LaCuIn (P-62m): calculated and measured properties

Lattice constant a
- calculated, r²SCAN: 7.593 Å
- lab: 7.55 Å (X-ray diffraction)

Lattice constant c
- calculated, r²SCAN: 4.243 Å
- lab: 4.28 Å (X-ray diffraction)